Relaxed structures from a DFT study of SiGe (F-43m) with Mn on 6.25% of the Ge sites (1.5×10²¹ cm⁻³); ordered alloy, periodic array of neutral dopants, at the undoped r2SCAN lattice

They can include metastable forms, forms that only their symmetry keeps from distorting, and reference structures, such as a clean host or a free molecule. Many lattices were held, and may come from another functional.

A doped cell (Ge15MnSi16, net moment 3 μB), relaxed in r2SCAN on the undoped crystal's lattice:
{"group": "I-43m", "cell": {"a": 11.094}, "sites": [["Ge", "6b", 0, 0, 0.5], ["Ge", "24g", 0.0005, 0.2504, 0.2504], ["Mn", "2a", 0, 0, 0], ["Si", "8c", 0.1256, 0.1256, 0.1256], ["Si", "24g", 0.1244, 0.1244, 0.6255]]}
